| crystal | symmetry | case | method | remark | result | lab value |
|---|---|---|---|---|---|---|
| Y4SiSeS2 | P2/m, #10 | - | HSE03 | - | density of electronic states g(E) within roughly 0.4 eV on either side of the Fermi level 0.296 states/eV per atom | - |
| ZnCd2Hg4STe6 | Cm, #8 | - | Stillinger-Weber (force field) | - | bulk modulus B 46 GPa | - |
| InAl4Te7 | Pmn21, #31 | - | HSE06 | - | calculated largest gap near EF 1.881 eV; calculated ε(lowest unoccupied) − ε(highest occupied) 0.000 eV | - |
| ScCu3Ga2 | P63/mmc, #194 | - | HSE06 | - | density of electronic states g(E) within roughly 0.4 eV on either side of the Fermi level 0.293 states/eV per atom | - |
| KVS2O8 | C2/m, #12 | neutral vanadium self-interstitial, 36-atom cell | r²SCAN+rVV10 | - | total magnetization of the cell 11 Bohr magnetons; max. atomic spin moment ms 2.397 Bohr magnetons | - |
| TaNb6C3N4 | Cm, #8 | neutral tantalum-on-niobium antisite (site 6 of 6), 42-atom cell, from the pure elements | PET-OMAD-S (machine-learned potential) | - | E_form -0.05 eV | - |
| TiTaW6 | P4/mmm, #123 | - | OFR2 | - | density of electronic states g(E) within roughly 0.4 eV on either side of the Fermi level 0.611 states/eV per atom | - |
| AuCu4 | Immm | (010) surface, 3.5 Å film | HSE06 | doubtful: it includes the strain energy of another functional's geometry | E_surf 1.33 J/m^2 | Cu0.8Au0.2 (alloy): mean surface energy = 1.16 J/m² (1123 K) |
| BaPtAl2 | Cmcm, #63 | - | r²SCAN+SOC | - | density of electronic states g(E) within roughly 0.2 eV on either side of the Fermi level 0.513 states/eV per atom | - |
| Ti2PdGe2 | P4/mbm, #127 | - | BEEF-vdW | - | heat of formation -0.55 eV atom⁻¹ | - |
| Ga6AlAs4Sb3 | P1 | neutral Al interstitial, 28-atom cell | HSE06 | - | calculated ε(lowest unoccupied) − ε(highest occupied) 0.000 eV | - |
| Sr2Pd4Zn3Al | P-4m2, #115 | thallium incorporated on the aluminum sublattice, 1 in 4 | PBEsol | - | substitution energy 0.87 eV | - |
| SnS(100) surface | P4/nmm, #129 | 10.4 Å film | HSE06 | - | electron affinity χ 3.70 eV | SnS (orthorhombic (GeS-type, Pnma)): electron affinity = 3.78 eV ((100) face, photoemission plus optical absorption) |
| Ba2ZnSeO6 | Fm-3m, #225 | - | MACE-MPA-0 (machine-learned potential) | - | heat of formation -1.86 eV atom⁻¹ | - |
| LaPtCu4 | F-43m, #216 | neutral copper vacancy defect, 24-atom cell, from the pure elements | PET-OMat-S (machine-learned potential) | - | E_form 0.59 eV | - |
| Mg2NF | I41/amd | - | WC | - | calculated band gap 2.29 eV | - |
| TaNi7 | P-6m2, #187 | - | HSEsol | - | density of electronic states g(E) within roughly 0.4 eV on either side of the Fermi level 0.736 states/eV per atom | - |
| NaBaAgSnSe4(100) surface | I-4, #82 | 3.7 Å film | PBEsol+D3(BJ)+SOC | - | E_vac − E_VBM 5.93 eV | - |
| Sc3CoAl5 | Amm2, #38 | neutral scandium-on-aluminum antisite (6-fold site), 36-atom cell | PBEsol | - | density of electronic states g(E) within roughly 0.4 eV on either side of the Fermi level 0.575 states/eV per atom | - |
| CaMg2Y3 | P4/mmm, #123 | - | HSE06 | doubtful: it includes the strain energy of another functional's geometry | heat of formation -0.05 eV atom⁻¹ | - |
| SiTe2 | P21/c, #14 | atomically thin sheet, 1 layer | r²SCAN+rVV10 | - | calculated band gap 1.66 eV | - |
| In3Al2B3P8 | P222, #16 | - | PBEsol | - | hole effective mass (harmonic mean over directions) 0.241 m_e | - |
| MgHfCuZn | F-43m, #216 | - | r2SCAN | - | average volume per atom 16.3 Å^3/atom | - |
| 1T-TiSe2 | P-3m1, #164 | lutetium incorporated on the titanium sublattice, 25% Lu | r2SCAN | - | density of electronic states g(E) within roughly 0.4 eV on either side of the Fermi level 0.267 states/eV per atom | - |